Simulation summary

Q: What does DFT (r2SCAN) give for the (11-20) surface of MgZnO2 (P3m1) (6.6 Å film)?
A: The calculated minimum direct band gap is 2.750 eV.
Experiment gives MgZnO2 (alloy, P63mc) a band gap of 4.5 eV (film).

Task: estimate the hybrid DFT (HSE06) result for the (11-20) surface plane of Li4SSe (R-3m) (4.2 Å slab).
Answer: calculated minimum direct band gap 4.189 eV

Task: estimate the PBEsol+D3 result for rhombohedral BiI3 (R-3).
Answer: calculated minimum direct band gap 2.310 eV
Experiment gives BiI3 (R-3) a smallest direct gap of 1.96 eV (single crystal, spectroscopic ellipsometry).

Task: estimate the DFT (PBEsol) result for the (11-20) surface plane of Al2CO (P-6m2) (8.7 Å slab).
Answer: calculated minimum direct band gap 2.351 eV

Q: What does PBE+D3 give for the (11-20) surface plane of CdHgSeTe (R3m) (6.7 Å slab)?
A: The calculated minimum direct band gap is 1.138 eV.

Q: What does SCAN give for wurtzite SiGe (P63mc)?
A: The calculated minimum direct band gap is 0.744 eV.

Task: estimate the PBE0@PBE result for the (010) surface plane of MgO3Sn2 (P2_1/m) (6.0 Å slab).
Answer: calculated minimum direct band gap 3.355 eV

Q: What does DFT (PBE) give for the (010) surface of Na2Zn2S3 (P21/c) (3.5 Å film)?
A: The calculated minimum direct band gap is 2.574 eV.
Measurements on bulk Na2Zn2S3 (C2/c) find a band gap of 3.6 eV (powder, diffuse reflectance).

Task: estimate the HSE06@PBE result for the (110) surface plane of tetragonal S2Si (I-42d) (6.0 Å slab).
Answer: calculated minimum direct band gap 3.371 eV

Task: estimate the DFT (PBEsol) result for the (100) surface plane of BaF4Sr (P4/nmm) (8.4 Å slab).
Answer: calculated minimum direct band gap 5.599 eV

Task: estimate the r2SCAN+rVV10 result for a sheet of GeBi2Te4 (R3m) (2 layers) (remark: doubtful: the gap is so narrow that the bands may be crossed or inverted).
Answer: calculated minimum direct band gap 0.179 eV
As measured, bulk GeBi2Te4 (R-3m) has a band gap of 0.18 eV.

Task: estimate the PBE+D3(BJ) result for a two-dimensional structure of MoS3Se3W2 (Cm) (2-layer).
Answer: calculated minimum direct band gap 1.391 eV

Q: What does HSE06@PBE give for a two-dimensional structure of BN (P-6m2) (4-layer)?
A: The calculated minimum direct band gap is 5.839 eV.
In the lab, BN (hexagonal (layered), P63/mmc) shows a smallest direct gap of 6.42 eV (film, 300 K, photocurrent excitation spectroscopy).

Q: What does DFT (PBEsol) give for the (001) surface plane of cotunnite-type F2Pb (11.5 Å slab)?
A: The calculated minimum direct band gap is 4.526 eV.
Measurements on bulk F2Pb (CaF2 type, Fm-3m) find a band gap of 5.0 eV (approximate).

Q: What does SCAN give for a slab cut parallel to the (10-10) plane of CdSe (thickness ≈ 8 Å, S substituted for the outermost Se)?
A: The calculated minimum direct band gap is 1.813 eV.

Task: estimate the HSE06@PBE result for Bi2S3 (R-3m).
Answer: calculated minimum direct band gap 1.271 eV
As measured, Bi2S3 (Pnma) has a smallest direct gap of 1.7 eV (electrodeposited film).

Task: estimate the HSE06@PBE result for a two-dimensional structure of 3R-GaSe (layer count 1).
Answer: calculated minimum direct band gap 2.996 eV
Experimentally, GaSe (R3m) has a band gap of 3.5 eV (film, doped, 1 layer, 77 K, Scanning tunnelling spectroscopy).

Q: What does HSE06@PBE give for the (0001) surface of alpha-quartz BeF2 (P3121) (8.7 Å film)?
A: The calculated minimum direct band gap is 9.455 eV.

Task: estimate the HSE03 result for the (100) surface plane of tetragonal GeO2 (11.1 Å slab).
Answer: calculated minimum direct band gap 3.659 eV
When bulk GeO2 (rutile, P42/mnm) is measured, the band gap is 4.68 eV (10 K, optical absorption).

Q: What does PBE+D3(BJ) give for a sheet of 3R-MoS2 (R3m) (2 layers)?
A: The calculated minimum direct band gap is 1.704 eV.

Q: What does HSE06@PBE give for BiS3Sb (Pnma)?
A: The calculated minimum direct band gap is 1.677 eV.

Task: estimate the PBE+D3 result for zinc-blende CdS (F-43m).
Answer: calculated minimum direct band gap 1.046 eV
When it is measured, the band gap is 2.4 eV (sphalerite).

Q: What does PBE0@PBE give for the (11-20) surface plane of AlGaSb2 (P3m1) (4.4 Å slab)?
A: The calculated minimum direct band gap is 2.688 eV.

Task: estimate the RPBE+D3 result for the (110) surface of LiGaO2 (P4/mmm) (4.2 Å film).
Answer: calculated minimum direct band gap 1.616 eV
Measurements on bulk LiGaO2 (Pna21) find a band gap of 5.6 eV (powder, optical band gap).

Q: What does HSE06@PBE give for a slab cut parallel to the (001) plane of O3PdSr2 (thickness t ≈ 13 Å)?
A: The calculated minimum direct band gap is 2.243 eV.

Task: estimate the PBE+rVV10L result for GeSi2 (Imm2).
Answer: calculated minimum direct band gap 1.021 eV

Task: estimate the PBEsol+D3 result for LiC (Immm).
Answer: calculated minimum direct band gap 3.499 eV

Q: What does hybrid DFT (HSE06) give for the (110) surface plane of rock-salt NSc (9.6 Å slab)?
A: The calculated minimum direct band gap is 1.774 eV.
Experiment gives bulk NSc (rock-salt, Fm-3m) a smallest direct gap of 2.1 eV.

Q: What does DFT (PBE) give for Ag3Cl4Li (C2/m)?
A: The calculated minimum direct band gap is 1.474 eV.

Q: What does PBE+D3(BJ) give for AsBiBrNa (R3m)?
A: The calculated minimum direct band gap is 1.027 eV.

Task: estimate the HSE06@PBE result for SSeSi (P3m1).
Answer: calculated minimum direct band gap 2.220 eV

Q: What does PBE+D3(BJ) give for the (0001) surface of SnO2 (P3121) (10.4 Å film)?
A: The calculated minimum direct band gap is 1.778 eV.
Measurements on bulk SnO2 (rutile, P42/mnm) find a band gap of 3.5 eV.